First-principles data

| Crystal | Space group | Case | Functional | Remark | Result | observed |
|---|---|---|---|---|---|---|
| Sc3Cu2Zn3 | P-62m | - | HSE12s | - | V/N 17.9 Å^3/atom | - |
| Y2AsSe | Pmmn | - | GGA-PBEsol | - | ρ 5.868 g/cm^3; average nearest-neighbor distance 2.823 Å; lattice parameter a 4.054 Å; b-axis length 5.706 Å; unit-cell edge length c 8.116 Å; mean bond length between the Y site and its 6 nearest neighbours 2.864 Å | - |
| gallium antimonate | F-43m | - | r2SCAN+D3(BJ) | doubtful | directional harmonic mean hole mass ⟨1/m_h*⟩⁻¹ 2.577 m0 | - |
| Ga2Si4O11 | P-1 | - | MACE-MPA-0+D3(BJ) (machine-learned potential) | without LO-TO splitting | ω_max(Γ) 1073 cm-1 | - |
| La4P3Se | I4/mmm | - | SevenNet-0 (machine-learned potential) | - | V/N 27.9 Å^3/atom | - |
| Ca2CuSi | Amm2 | - | PET-OMAD-S (machine-learned potential) | - | arithmetic mean of the Voigt and Reuss shear moduli 23.58 GPa; modulus of elasticity (Hill average) 60.40 GPa; Poisson's ratio ν_H in the Hill approximation 0.281; polycrystalline longitudinal sound velocity 5.047 km/s; transverse acoustic velocity v_T in polycrystalline form 2.785 km/s; θ_D^el 322.7 K | - |
| IrPdCuAl | F-43m | - | r²SCAN | - | lattice parameter a 5.974 Å; ρ 12.12 g/cm^3; average nearest-neighbor distance 2.587 Å; min. Cu–1NN distance 2.587 Å; longest Cu–neighbour distance in the first coordination sphere 2.587 Å | - |
| SrSc2Se4 | Fd-3m | - | r²SCAN | - | calculated band gap E_g 2.00 eV | - |
| RbNa2BiBr6 | R3 | - | PET-MAD-S 1.6 (machine-learned potential) | - | V/N 34.6 Å^3/atom | - |
| Ti3Zn | I4/mmm | - | BEEF-vdW | - | E_f -0.10 eV/atom | - |
| Ca4Al3CoO10 | C2 | - | HSE06 | - | calculated band gap E_g 2.52 eV | - |
| RuPdGa2 | Fm-3m | - | SCAN+rVV10 | - | V/N 13.6 Å^3/atom | - |
| Ti3N4 | R-3m | - | r²SCAN | without LO-TO splitting | ω_max(Γ) 715 cm-1 | - |
| AuCd5 | P-62m | - | HISS | - | D(E) averaged from about 0.2 eV below to about 0.2 eV above E_F 0.179 states/eV per atom | - |
| Ti3TaN | Pm-3m | - | MACE-MPA-0 (machine-learned potential) | - | V/N 14.6 Å^3/atom | - |
| zinc titanium nitride | I-42d | - | PET-MAD-S 1.6 (machine-learned potential) | - | single-crystal elastic constant C44 84.95 GPa; Poisson's ratio ν_H in the Hill approximation 0.340; polycrystalline longitudinal sound velocity 7.057 km/s; transverse acoustic velocity v_T in polycrystalline form 3.476 km/s; θ_D^el 508.4 K | - |
| Ba2RuRhGe2 | P-4m2 | +1% axial strain in the [100] direction | GGA-PBEsol | - | D(E) averaged from about 0.2 eV below to about 0.2 eV above E_F 0.590 states/eV per atom; strain energy 0.748 meV atom⁻¹; stress along the uniaxial loading direction (positive for tension) 0.973 GPa | - |
| Mg2La2Pd | I4/mmm | +1.5% biaxial strain parallel to (001) | GGA-PBEsol | - | strain energy 2.055 meV atom⁻¹; mean in-plane stress σ_∥ (positive = tensile) 0.762 GPa | - |
| SnMoS3Te | P3m1 | - | rVV10 | - | D(E) averaged from about 0.2 eV below to about 0.2 eV above E_F 0.179 states/eV per atom | - |
| Mo2Al3 | P4/m | - | GGA-PBEsol | - | D(E) averaged from about 0.2 eV below to about 0.2 eV above E_F 0.601 states/eV per atom; arithmetic mean of the Voigt and Reuss shear moduli 86.85 GPa; modulus of elasticity (Hill average) 221.3 GPa; single-crystal elastic constant C11 250.3 GPa; single-crystal elastic constant C12 100.2 GPa; single-crystal elastic constant C13 132.8 GPa | - |
| Fe5Ni | P4/mmm | -1.5% axial strain in the [001] direction | HISS | not the ground state | V/N 12.3 Å^3/atom | - |
| Sr2GaNbO6 | Fm-3m | - | HSE06 | - | calculated direct band gap 4.862 eV | Sr2GaNbO6 (I4/m): band gap = 3.8 eV (powder, diffuse reflectance) |
| BaSrPtBr | P21/m | - | GGA-PBEsol | - | softest optical mode frequency at q = 0 (negative if unstable) 48.65 cm-1 | - |
| Sc2ZrPd3 | P4/mmm | - | HSEsol | - | calculated band gap E_g 0.00 eV | - |